{"formula": "C9Fe3O9Te2", "sg": "P-1", "xc": "r²SCAN+rVV10+SOC", "volume [Å³ per atom]": 16.3, "expt.": "volume 17.23 Å³/atom (diffraction)"}
{"formula": "Fe12GaGe3", "sg": "Imm2", "case": "no spin", "xc": "PBEsol", "volume [Å³ per atom]": 10.8}
{"formula": "Al7P2N3Sb2", "sg": "Cm", "xc": "PET-MAD-S 1.6 (machine-learned potential)", "volume [Å³ per atom]": 16.9}
{"formula": "Hg2Cd3S3Te2", "sg": "R3m", "xc": "r2SCAN", "volume [Å³ per atom]": 29.3}
{"formula": "HfTiAsSb", "sg": "P63mc", "xc": "PET-MAD-S 1.6 (machine-learned potential)", "volume [Å³ per atom]": 21.1}
{"formula": "Pb2HfNbO6", "sg": "P4/mmm", "case": "P4/mmm order with 33% unlike pairs", "xc": "PBEsol", "volume [Å³ per atom]": 13.6}
{"formula": "RhCo3Ni2Ga6", "sg": "I4/mmm", "xc": "HSE06", "remark": "doubtful", "volume [Å³ per atom]": 12.6}
{"formula": "Ca2TiO4", "sg": "P4122", "case": "+1% uniaxial strain along [001]", "xc": "HSE06", "volume [Å³ per atom]": 13.6}